Ni₅CoFe₄Mn₂ (Pmm2), -1% uniaxial strain along [010] by GGA-PBEsol → length of lattice vector a 2.458 Å, unit-cell parameter b 3.481 Å, c 14.78 Å, density ρ 9.004 g/cm³, mean nearest-neighbour (NN) spacing 2.437 Å, shortest Co–neighbor distance in the first coordination shell 2.404 Å
Pd₃CoFe₄ (P4/mmm) by r²SCAN → length of lattice vector a 2.738 Å, c 14.04 Å, density ρ 9.495 g/cm³, mean nearest-neighbour (NN) spacing 2.582 Å
InScO₃ (P2/m) by HSE → length of lattice vector a 5.208 Å, unit-cell parameter b 3.487 Å, c 11.00 Å, density ρ 3.456 g/cm³, mean nearest-neighbour (NN) spacing 1.959 Å, ∠(a, c) of the conventional cell 90.25 °
K2CoTe2 (Ibam), spins ferromagnetic by GGA-PBEsol → length of lattice vector a 7.231 Å, unit-cell parameter b 13.90 Å, c 6.512 Å, density ρ 3.982 g/cm³, mean nearest-neighbour (NN) spacing 2.910 Å
Pb₄Na₂Rb₂SbAs₃ (Cm), -1% biaxial strain in the (001) plane by HSE → length of lattice vector a 25.28 Å, unit-cell parameter b 4.313 Å, c 7.578 Å, density ρ 5.848 g/cm³, mean nearest-neighbour (NN) spacing 2.951 Å, shortest Pb–neighbor distance in the first coordination shell 2.804 Å
Sc3InAlN5 (R3m), at 2 GPa by r²SCAN → length of lattice vector a 3.153 Å, c 38.25 Å, density ρ 5.246 g/cm³, mean nearest-neighbour (NN) spacing 2.204 Å, shortest Sc–neighbor distance in the first coordination shell 2.217 Å, longest Sc bond length in the first coordination shell 2.241 Å
Sc₃LuC₃ (Cc) by r²SCAN → length of lattice vector a 7.306 Å, unit-cell parameter b 10.30 Å, c 6.344 Å, density ρ 5.885 g/cm³, mean nearest-neighbour (NN) spacing 2.251 Å, ∠(a, c) of the conventional cell 125.1 °
AlGaSTeSe (P1), P1 order with 71% unlike pairs by HSE → length of lattice vector a 6.797 Å, unit-cell parameter b 6.846 Å, c 6.919 Å, density ρ 4.143 g/cm³, mean nearest-neighbour (NN) spacing 2.337 Å
Sn₂Zr₂S₅Se₃ (P3m1) by HSE06+D3 → length of lattice vector a 3.704 Å, c 24.63 Å, density ρ 4.636 g/cm³, mean nearest-neighbour (NN) spacing 2.592 Å, shortest Se–neighbor distance in the first coordination shell 2.665 Å, longest Se bond length in the first coordination shell 2.683 Å
Sn₂ZrSe₆ (P3̄1m) by r2SCAN+D3(BJ) → length of lattice vector a 6.633 Å, c 6.279 Å, density ρ 5.571 g/cm³, mean nearest-neighbour (NN) spacing 2.711 Å
MoTa₂Te₆ (C2/m) by r2SCAN+rVV10 → length of lattice vector a 17.70 Å, unit-cell parameter b 3.656 Å, c 8.148 Å, density ρ 8.322 g/cm³, mean nearest-neighbour (NN) spacing 2.723 Å, ∠(a, c) of the conventional cell 112.2 °
yttrium orthoaluminate perovskite by HSE → length of lattice vector a 5.328 Å, unit-cell parameter b 7.359 Å, c 5.166 Å, density ρ 5.374 g/cm³, mean nearest-neighbour (NN) spacing 1.970 Å, shortest Al–neighbor distance in the first coordination shell 1.897 Å [experimental value: a = 3.68 Å (perovskite, cubic or pseudocubic cell, on the paper's own axes), density 5.35 g/cm³ (perovskite, from unit-cell volume)]
Pb2CdSn3S6 (C2/m), -1% uniaxial strain along [100] by GGA-PBEsol → length of lattice vector a 17.55 Å, unit-cell parameter b 4.092 Å, c 8.169 Å, density ρ 6.243 g/cm³, mean nearest-neighbour (NN) spacing 2.734 Å, shortest S–neighbor distance in the first coordination shell 2.606 Å
Co6HfTaTiSi6 (Fmm2), at 15 GPa by r²SCAN → length of lattice vector a 5.036 Å, unit-cell parameter b 9.403 Å, c 15.11 Å, density ρ 8.630 g/cm³, mean nearest-neighbour (NN) spacing 2.277 Å, shortest Co–neighbor distance in the first coordination shell 2.150 Å
InCu₂BaSe₃S (Cm), -3% uniaxial strain along [010] by r²SCAN → length of lattice vector a 8.666 Å, unit-cell parameter b 9.336 Å, c 6.497 Å, density ρ 5.484 g/cm³, mean nearest-neighbour (NN) spacing 2.529 Å, shortest Ba–neighbor distance in the first coordination shell 3.165 Å
C6H10N2O4 (Ibam), at 4 GPa by HSE06+D3 → length of lattice vector a 8.122 Å, unit-cell parameter b 12.01 Å, c 6.435 Å, density ρ 1.843 g/cm³, mean nearest-neighbour (NN) spacing 1.122 Å, shortest O–neighbor distance in the first coordination shell 1.255 Å [experimental value: C6H10N2O4 (Ibam): a = 8.251, b = 12.409, c = 7.026 Å (single crystal, 293 K, single-crystal X-ray diffraction, on the paper's own axes)]
cubic perovskite barium bismuthate, at 6 GPa by GGA-PBEsol → length of lattice vector a 4.298 Å, density ρ 8.249 g/cm³, volume change -4.503 % [experimental value: BaBiO3 (orthorhombic) at ambient pressure: density 7.88 g/cm³]
Cu₄Pd₃Mn (Immm) by r²SCAN → length of lattice vector a 3.677 Å, unit-cell parameter b 3.853 Å, c 14.98 Å, density ρ 9.835 g/cm³, mean nearest-neighbour (NN) spacing 2.572 Å
AgAlO2 (P63/mmc) by HSE → length of lattice vector a 2.889 Å, c 12.22 Å, density ρ 6.276 g/cm³, mean nearest-neighbour (NN) spacing 1.966 Å [experimental value: a = 2.896, c = 12.219 Å (2H, single crystal, X-ray diffraction)]
V₅Ge₃ (P6₃/mcm), -1% uniaxial strain along [1-100] by r²SCAN (remark: doubtful) → length of lattice vector a 7.216 Å, c 4.949 Å, density ρ 6.984 g/cm³, mean nearest-neighbour (NN) spacing 2.472 Å, shortest Ge–neighbor distance in the first coordination shell 2.463 Å, longest Ge bond length in the first coordination shell 2.962 Å [experimental value: unstrained V5Ge3 (D8_8 type, P63/mcm): a = 7.262, c = 4.953 Å (hot-pressed specimen with 38 at-% Ge, X-ray diffraction)]
Ni₂NbTaSi₂ (Pmn2₁), at 4 GPa by r²SCAN → length of lattice vector a 3.650 Å, unit-cell parameter b 6.161 Å, c 6.988 Å, density ρ 9.456 g/cm³, mean nearest-neighbour (NN) spacing 2.383 Å, shortest Si–neighbor distance in the first coordination shell 2.266 Å
ScCsSe₂ (Immm), at 8 GPa by HSE → length of lattice vector a 6.244 Å, unit-cell parameter b 7.012 Å, c 10.44 Å, density ρ 4.878 g/cm³, mean nearest-neighbour (NN) spacing 2.731 Å, mean distance d_avg of the 4 nearest atoms from the Sc site 2.496 Å
Mo4Ag3 (Fmmm) by r²SCAN → length of lattice vector a 3.217 Å, unit-cell parameter b 4.236 Å, c 33.20 Å, density ρ 10.38 g/cm³, mean nearest-neighbour (NN) spacing 2.660 Å
Hg₅S₃Se₂ (Cm), +0.8% uniaxial strain along [010] by r²SCAN → length of lattice vector a 14.16 Å, unit-cell parameter b 4.306 Å, c 10.44 Å, density ρ 7.571 g/cm³, mean nearest-neighbour (NN) spacing 2.589 Å, shortest Hg–neighbor distance in the first coordination shell 2.564 Å
CH₇N₇O₄ (Pc), -0.75% biaxial strain in the (001) plane by HSE06+D3 → length of lattice vector a 3.451 Å, unit-cell parameter b 7.223 Å, c 13.89 Å, density ρ 1.741 g/cm³, mean nearest-neighbour (NN) spacing 1.114 Å, shortest N–neighbor distance in the first coordination shell 1.007 Å [experimental value: CH7N7O4 (Pc): a = 3.599 Å (single crystal, 293 K, single-crystal X-ray diffraction, on the paper's own axes)]
InSrBa₂O (P4/mmm) by r²SCAN → length of lattice vector a 5.568 Å, c 5.111 Å, density ρ 5.167 g/cm³, mean nearest-neighbour (NN) spacing 2.892 Å
Co₇Nb (Fm3̄m) by GGA-PBEsol → length of lattice vector a 7.096 Å, density ρ 9.396 g/cm³, mean nearest-neighbour (NN) spacing 2.509 Å
Mg2C (Fm-3m) by HSE → length of lattice vector a 5.412 Å, density ρ 2.541 g/cm³, mean nearest-neighbour (NN) spacing 2.343 Å, shortest C–neighbor distance in the first coordination shell 2.343 Å, longest C bond length in the first coordination shell 2.343 Å [experimental value: density 2.503 g/cm³ (cubic)]
Pb3Hg2S2Te3 (Cm), -1.6% uniaxial strain along [010] by GGA-PBEsol → length of lattice vector a 15.09 Å, unit-cell parameter b 4.236 Å, c 10.38 Å, density ρ 8.646 g/cm³, mean nearest-neighbour (NN) spacing 2.831 Å, shortest Te–neighbor distance in the first coordination shell 2.752 Å
Ni₃Pd₂Fe₂ (C2/m), -0.8% biaxial strain in the (001) plane by GGA-PBEsol → length of lattice vector a 8.127 Å, unit-cell parameter b 3.568 Å, c 5.805 Å, density ρ 9.981 g/cm³, mean nearest-neighbour (NN) spacing 2.513 Å, shortest Fe–neighbor distance in the first coordination shell 2.499 Å
chalcopyrite-type zinc silicon phosphide, +1.6% biaxial strain in the (001) plane by HSE → length of lattice vector a 5.489 Å, c 10.31 Å, density ρ 3.324 g/cm³, mean nearest-neighbour (NN) spacing 2.297 Å, shortest P–neighbor distance in the first coordination shell 2.262 Å, longest P bond length in the first coordination shell 2.400 Å [experimental value: unstrained ZnSiP2 (chalcopyrite, I-42d): a = 5.4, c = 10.441 Å (298 K), density 3.35 g/cm³ (pycnometric)]
CdIn2SiO6 (R3), +3% uniaxial strain along [0001] by r²SCAN → length of lattice vector a 5.377 Å, c 27.27 Å, density ρ 6.802 g/cm³, mean nearest-neighbour (NN) spacing 1.917 Å, shortest In–neighbor distance in the first coordination shell 2.070 Å, longest In bond length in the first coordination shell 2.336 Å